Calculations on orthorhombic CuGaLa (space group Pnma, #62) with DFT-r2SCAN yield a shear modulus of 30 GPa and an E of 78 GPa.
Calculations on hexagonal AgBaGe (space group P-6m2, #187) with DFT-r2SCAN yield a shear modulus of 17 GPa and an E of 46 GPa.
Calculations on rock-salt praseodymium(III) nitride with DFT-PBE yield a shear modulus of 91 GPa and an E of 223 GPa.
With DFT-r2SCAN, we obtain for δ-NiIn (space group Pm-3m) a shear modulus of 46 GPa and an E of 124 GPa.
With DFT-PBE, we obtain for tetragonal Ga2IrPtY (space group P4/nmm, #129) (nonmagnetic calculation) a shear modulus of 28 GPa and an E of 79 GPa.
With DFT-r2SCAN, we obtain for GdRu2B2 (space group Fddd) a shear modulus of 59 GPa and an E of 160 GPa.
With DFT-PBE, we obtain for fluorite-type copper dialuminide a shear modulus of 54 GPa and an E of 137 GPa. Experimentally, CuAl2 (I4/mcm) has a shear modulus of 41.4 GPa (4.2 K, ultrasonic pulse-echo). Experimentally, CuAl2 (body-centred tetragonal, I4/mcm) has a Young's modulus of 105 GPa.
Calculations on orthorhombic B2CoNi3 (space group Fmm2, #42) with DFT-r2SCAN yield a shear modulus of 114.7 GPa and an E of 302 GPa.
Calculations on hexagonal CuLaPb (space group P63mc, #186) with DFT-r2SCAN yield a shear modulus of 37 GPa and an E of 92 GPa.
With DFT-r2SCAN, we obtain for tetragonal lanthanum platinum borocarbide (space group I4/mmm, #139) a shear modulus of 79.4 GPa and an E of 210 GPa.
Calculations on Li3YSb2 (space group P-3m1) (no spin) with DFT-r2SCAN yield a shear modulus of 36.4 GPa and an E of 86.5 GPa.
With DFT-PBE, we obtain for hexagonal LiScSi (space group P-62m, #189) a shear modulus of 54 GPa and an E of 129 GPa.
With DFT-PBE, we obtain for Sc5SnS4 (space group R-3m) a shear modulus of 41 GPa and an E of 107 GPa.
With DFT-r2SCAN, we obtain for orthorhombic ReTaW (space group Cmmm, #65) a shear modulus of 155 GPa and an E of 397 GPa.
With r²SCAN+rVV10, we obtain for orthorhombic Hg2Se4Sn (space group Pmn21, #31) a shear modulus of 14 GPa and an E of 36 GPa.
With r²SCAN+rVV10, we obtain for K2PtCl6-type rubidium hexachlorozirconate a shear modulus of 10 GPa and an E of 24 GPa.